First-principles data

formula; symmetry; system; lab value; theory; remark; calculated minimum vertical band gap [eV]
InAlPAs; P3m1; -; -; PBE; -; 0.659
ZrSiO4; I41/amd; +0.5% biaxial strain in the (100) plane; -; HSE06@PBE; -; 7.123
AgGaSeS; I2_12_12_1; -; AgGaSeS (alloy, I-42d): band gap = 2.33 eV (nanostructure, UV-vis absorption edge extrapolation); PBE0@PBE; -; 2.508
Janus SnSSe; P3m1; -; -; HSE06; -; 2.053
In2AlGaS6; R3; -; -; PBE+D3(BJ); -; 1.006
NaLaZr2O6; Fm-3m; -; -; SCAN; -; 3.145
HfNF; F-43m; -; -; PBEsol; -; 4.173
SnSi2Ge3; I-4m2; -; -; WC; doubtful: the gap is so narrow that the bands may be crossed or inverted; 0.059